Computed values

We ran HSE06 on Al₃PtTi₂ (space group #65) and found that its density of states N(E) averaged over approximately E_F ± 0.4 eV is 0.388 states/eV per atom. When the (010) face of AuNaSe₂ (space group #14) (d_slab = 12.5 Å) is calculated with HISS, the ionization potential (IP) is 5.66 eV. When the (010) face of In₂Te (space group #63) (d_slab = 19.4 Å) is calculated with HSE06, the computed band-gap energy is 0.00 eV. When Ag2CuSbS4 (space group I-42m) is calculated with LDA (remark: doubtful: the average over energy may be far from the value at the Fermi level itself, and can even change the other way), the density of states N(E) averaged over approximately E_F ± 0.4 eV is 0.238 states/eV per atom. We ran HSE06 on AgFeGa₂Rh₄ (space group #123) and found that its computed band-gap energy is 0.00 eV. When wurtzite GaP (space group P63mc) is calculated with DD-RSH-CAM, the computed maximum gap around the Fermi energy is 2.293 eV and the computed occupied-unoccupied gap is 2.293 eV. Experimentally, GaP (wurtzite, P63mc) has a band gap of 2.13 eV (nanostructure, 4 K). When Si substituting for As (site 3 of 6) in In2Al5As6Sb (space group R3m) (16.7% Si) is calculated with AM05 (remark: doubtful), the total spin magnetic moment of the cell is 0.043 μB and the maximum atom-resolved spin moment is 0.011 μB. We ran rVV10 on a neutral Ni-on-V antisite in NiV2F12 (space group P-1) (45-atom cell) and found that its total spin magnetic moment of the cell is 7 μB and its maximum atom-resolved spin moment is 1.813 μB. We ran HISS on substitutional Br on the Fe site in FeLa₂LiO₆ (space group #148) (site fraction 1/4) (remark: not the ground state) and found that its computed maximum gap around the Fermi energy is 1.467 eV, its computed occupied-unoccupied gap is 1.467 eV, its total spin magnetic moment of the cell is 9 μB and its maximum atom-resolved spin moment is 2.865 μB. We ran HSE06 on the (010) face of AlIn₄N₅ (space group #8) (d_slab = 6.9 Å) and found that its ionization potential (IP) is 5.75 eV. When a neutral Te vacancy (site 5 of 5) in SeTe₅Zr₃ (space group #156) (relative to the pure elements, supercell of 36 atoms) is calculated with r²SCAN+D3(BJ), the E_form is 3.30 eV. When substitutional Bi on the Te site in HfPtSe₂Te₂ (space group #164) (site fraction 1/8) is calculated with r²SCAN+rVV10, the density of states N(E) averaged over approximately E_F ± 0.4 eV is 0.223 states/eV per atom. When Al₂Li₂S₃Se (space group #5) is calculated with BEEF-vdW, the average volume per atom is 20.8 Å3/atom. We ran PBEsol on Ag₃AlZn₃ (space group #176) and found that its lowest ω_opt(Γ) (< 0 if imaginary) is 60.47 cm⁻¹. When a neutral Hf antisite on the Ni site in Al₂Cu₂Hf₂NiRh (space group #115) (relative to the pure elements, supercell of 32 atoms) is calculated with LDA (remark: doubtful: it includes the strain energy of another functional's geometry), the E_form is 2.80 eV. We ran r²SCAN+SOC on substitutional Zn on the Sn site (next to 6 Pd and 3 Pt) in PdPtSn (space group #189) (site fraction 1/9) (remark: doubtful: it includes the strain energy of another functional's geometry) and found that its energy of substitution is 0.40 eV.